GGA-PBEsol predicts that orthorhombic Sc₄AsSe₃ [Cmmm] has an average volume per atom of 19.7 Å³/atom. HSE predicts that Sc2Rh6B [Fm-3m] has a near-Fermi-level density of states (DOS, window half-width ≈ 0.2 eV) of 0.416 states/eV per atom. GGA-PBEsol gives Pb2SnZnTe4 [C2/m] an enthalpy of formation of -0.27 eV/atom. r²SCAN predicts that rhombohedral Cu₃AgAl₄O₈ [R-3m] has a hole effective mass (harmonic mean over directions) of 1.065 mₑ, a polycrystalline shear modulus in the Voigt-Reuss-Hill approximation of 82.32 GPa, a polycrystalline Young's modulus (Hill) of 214.9 GPa, an elastic constant C11 of 315.3 GPa and an elastic constant C12 of 83.17 GPa. OFR2 predicts that monoclinic Cd₂SnGeP₃As [Pc] (remark: doubtful: it includes the strain energy of another functional's geometry) has an enthalpy of formation of -0.08 eV/atom. In the lab, NpNi2 (Fd-3m) shows a saturation moment per atom of 0.333 μB (cubic Laves phase (MgCu2 type), magnetization). LDA gives MgCu2-type NpNi₂ a magnetic moment of 1.14 μB/atom. r²SCAN predicts that tetragonal In₅N₂P₂Sb [I-4m2] has an average volume per atom of 22.8 Å³/atom. GGA-PBEsol gives triclinic CrV₂S₄ [P-1] a near-Fermi-level density of states (DOS, window half-width ≈ 0.4 eV) of 0.584 states/eV per atom and a largest single-site spin moment (m_max) of 2.133 μ_B. BLYP gives trigonal CaRhO₆Br [P312] (+2.4% biaxial strain in the (0001) plane, other dimensions held) (remark: doubtful: the gap is so narrow that the bands may be crossed or inverted) a calculated energy band gap of 0.06 eV. GGA-PBEsol gives tetragonal Ta₂MnCuPt₁₂ [I4/mmm] (+1% biaxial strain in the (001) plane) a magnetic moment of 0.28 μB/atom. PBEsol+D4 gives orthorhombic C₂H₂N₂O [Pnma] (at 4 GPa) a calculated energy band gap of 3.42 eV. LDA gives triclinic C₉H₅N [P-1] (+1.5% biaxial strain in the (001) plane, other dimensions held) (remark: doubtful: a control may not isolate what it is meant to, or may not be quite as described) a calculated energy band gap of 2.82 eV. r2SCAN+rVV10 gives WIr2 [C2/m] a near-Fermi-level density of states (DOS, window half-width ≈ 0.2 eV) of 0.728 states/eV per atom. SOGGA11 gives cubic Zr₄Fe₇Ge₆ [Im-3m] (+4.5% biaxial strain in the (001) plane) (remark: doubtful) a magnetic moment of 0.41 μB/atom. MS-PBEl predicts that monoclinic C₄H₇I₂NS₂ [Cc] (remark: doubtful) has a hole effective mass (harmonic mean over directions) of 4.010 mₑ. r²SCAN predicts that tetragonal Ca₂Cu₂ZnO₂S₂ [I4/mmm] (+3% biaxial strain in the (100) plane) has a calculated smallest direct gap of 1.338 eV. GGA-PBEsol gives Z-phase NbCrN a near-Fermi-level density of states (DOS, window half-width ≈ 0.2 eV) of 0.387 states/eV per atom, a polycrystalline shear modulus in the Voigt-Reuss-Hill approximation of 175.0 GPa, a polycrystalline Young's modulus (Hill) of 441.1 GPa, an elastic constant C11 of 566.9 GPa, an elastic constant C12 of 267.6 GPa and an elastic constant C13 of 141.8 GPa. evGW0@r2SCAN predicts that monoclinic C₄HN₅ [P2₁/c] (+0.5% uniaxial strain along [100]) has a calculated smallest direct gap of 7.211 eV. HSE gives rhombohedral Sr₄P₂ClI [R-3m] a calculated smallest direct gap of 2.435 eV. GGA-PBEsol predicts that CaPbCu4O6 [Pmm2] has an enthalpy of formation of -1.08 eV/atom. RPA@r2SCAN gives AlMo [I41/amd] a relative total energy (C2/m phase taken as zero) of -54.26 meV/atom. r2SCAN+D3(BJ) predicts that 3R-NbS2 [R3m] (at 2 GPa) has a near-Fermi-level density of states (DOS, window half-width ≈ 0.2 eV) of 0.907 states/eV per atom and a ⟨v_F⟩ of 2.319 10⁵ m/s. PBE0 predicts that monoclinic AgAuSnO₂ [C2/c] (on the lattice of AgAuPbO2) has a calculated energy band gap of 2.51 eV. r²SCAN gives rhombohedral IrBO₃ [R-3c] a median optical transition energy of 7.059 eV. Experimentally, Ti3InN (Pm-3m) has a = 4.19 Å (powder) and a density of 6.15 g/cm³ (cubic, X-ray density). r²SCAN gives inverse perovskite Ti₃InN a lattice constant a of 4.188 Å, a mass per unit volume of 6.159 g/cc and a mean nearest-neighbour (NN) spacing of 2.267 Å. optB86b-vdW predicts that cubic Pt₇Ni [Fm-3m] (-3% uniaxial strain along [111], other dimensions held) has a magnetic moment of 0.20 μB/atom. r2SCAN+SOC predicts that tetragonal AgCu₃Al₃ [I4mm] has a near-Fermi-level density of states (DOS, window half-width ≈ 0.2 eV) of 0.194 states/eV per atom. r²SCAN predicts that cubic Sc₃Sn [Pm-3m] has a bulk modulus B_0 of 67 GPa. MACE-MPA-0 (machine-learned potential) predicts that Ca3NiO4 [R-3c] has a lowest optical phonon frequency at Γ (imaginary shown as negative) of 45.72 cm^-1. PET-OMat-S (machine-learned potential) predicts that cubic TiCrIrZn [F-43m] has a polycrystalline shear modulus in the Voigt-Reuss-Hill approximation of 84.70 GPa, a polycrystalline Young's modulus (Hill) of 219.7 GPa, an elastic constant C11 of 246.9 GPa, an elastic constant C12 of 147.2 GPa, an elastic constant C44 of 120.8 GPa and a Voigt-Reuss-Hill Poisson ratio ν_VRH of 0.297. r2SCAN+rVV10 predicts that trigonal Ge₂S₃Te [P3m1] has a mass per unit volume of 4.703 g/cc, a mean nearest-neighbour (NN) spacing of 2.506 Å, a lattice constant a of 3.444 Å, a c lattice constant of 12.68 Å and a mean bond length between the Ge site and its 6 nearest neighbours of 2.558 Å. r²SCAN gives FeMg6Ge2 [P-62m] (-4.5% biaxial strain in the (11-20) plane) an out-of-plane strain ε_⊥ for the (11-20) orientation of 2.970 %.